Simulation summary

When Cs4BiNbCl12 (R-3m) is calculated with HSE06, the computed electronic band gap is 1.3 eV.
When Ba2GaTaO6 (P4/mmm) (+1.2% biaxial strain in the (100) plane) is calculated with PBEsol, the E_strained − E_unstrained is 3.552 meV per atom and the mean in-plane normal stress in the tension-positive convention is 3.514 GPa.
We ran HSE06@PBE on InAlN2 (P3m1) and found that its computed electronic band gap is 1.7 eV. Experimentally, Al0.5In0.5N (alloy, wurtzite, P63mc) has an optical gap of 2.56 eV (film, sputtered on sapphire, degenerate n-type 10^20-10^21 cm-3, Burstein-Moss shifted).
We ran r2SCAN on Ti4CN3 (Pm-3m) (at 10 GPa) and found that its atomic volume is 9 Å³ per atom.
When beta-FeB (Pnma) (no spin) is calculated with r2SCAN (remark: doubtful: it includes the strain energy of another functional's geometry), the E − EFM (reference started ferromagnetic) is 336.9 meV per Fe atom.
We ran HSE06@PBE on Rb2PbSnI6 (P4/mmm) (with the lattice vectors of Cs2PbSnI6) and found that its computed lowest direct band-gap energy E_dir is 1.332 eV.
When SnSi4 (R3m) is calculated with SevenNet-0 (machine-learned potential), the atomic volume is 23 Å³ per atom.
We ran SevenNet-0+D3(BJ) (machine-learned potential) on MgZn2O3 (P2/m) and found that its formation energy from the elements is -1.9 eV/atom.
We ran PW91 on BaSrRu2O6 (Imm2) (remark: doubtful: it includes the strain energy of another functional's geometry) and found that its formation energy from the elements is -2.0 eV/atom.
We ran PBEsol on In3Ga3P4As2 (Cm) (remark: doubtful: it includes the strain energy of another functional's geometry) and found that its formation energy from the elements is -0.2 eV/atom.
We ran PBEsol on PbCd2S3 (Cc) (-3.6% uniaxial strain along [010]) and found that its a is 7.617 Å, its lattice parameter b is 13.10 Å, its unit-cell parameter c is 7.047 Å, its volumetric mass density is 5.388 g/cm³, its ⟨dNN⟩ is 2.552 Å and its shortest Cd–neighbor distance in the first coordination shell is 2.508 Å.
We ran LDA on HfSeTe (P3m1) and found that its electronic density of states near the Fermi level (within about 0.2 eV) is 0.236 states/eV per atom and its avg. Fermi velocity vF is 4.258 10⁵ m/s.
We ran PET-OMat-S (machine-learned potential) on PdNiSi (P-62m) ([0001] axis strained by +4.5%, remaining dimensions unchanged) and found that its E_strained − E_unstrained is 15.93 meV per atom and its tension-positive uniaxial stress is 8.728 GPa.
We ran PBEsol on CdFeTe2 (P-4m2) (+2% isotropic strain within the (001) plane) (remark: doubtful) and found that its electronic density of states near the Fermi level (within about 0.4 eV) is 0.729 states/eV per atom.
When CdMnSi2O6 (C2/c) is calculated with PBE+U, the magnetization M is 0.5 μB/atom.
We ran MACE-MPA-0 (machine-learned potential) on In5AlP6 (Cm) (remark: without LO-TO splitting) and found that its ω_max(Γ) is 388 cm^-1.
When Mn3PtN (P-4m2) (-3.6% isotropic strain within the (001) plane) is calculated with rSCAN, the electronic density of states near the Fermi level (within about 0.4 eV) is 0.443 states/eV per atom and the largest atomic spin magnetic moment is 3.208 μ_B.
We ran PBEsol on Cs4Si3Te3 (Fmm2) and found that its atomic volume is 41 Å³ per atom.
When zinc-blende ZnSe (F-43m) is calculated with PW91, the atomic volume is 23 Å³ per atom. In the lab, it shows a volume of 22.76 Å³/atom (diffraction).
When BaCaZr2O6 (P4/mmm) is calculated with PBEsol, the atomic volume is 14 Å³ per atom.
When AgAlPt2F12 (P-1) is calculated with r2SCAN, the volumetric mass density is 5.978 g/cm³, the ⟨dNN⟩ is 1.895 Å, the a is 4.881 Å, the lattice parameter b is 5.298 Å, the unit-cell parameter c is 9.441 Å and the mean Ag-site bond distance (CN = 6) is 2.327 Å.
We ran LDA on ScZr2C3 (I4/mmm) and found that its a is 3.264 Å, its unit-cell parameter c is 13.84 Å, its volumetric mass density is 5.935 g/cm³, its ⟨dNN⟩ is 2.299 Å, its shortest Zr–neighbor distance in the first coordination shell is 2.290 Å and its maximum first-shell Zr–neighbour separation r_max is 2.316 Å.
We ran MACE-MPA-0 (machine-learned potential) on LaYAl2O6 (P-3m1) and found that its lowest optical phonon frequency at Γ (imaginary shown as negative) is 98.60 cm^-1.
We ran SevenNet-l3i5 (machine-learned potential) on Cs3HoBr6 (Fm-3m) and found that its atomic volume is 48 Å³ per atom.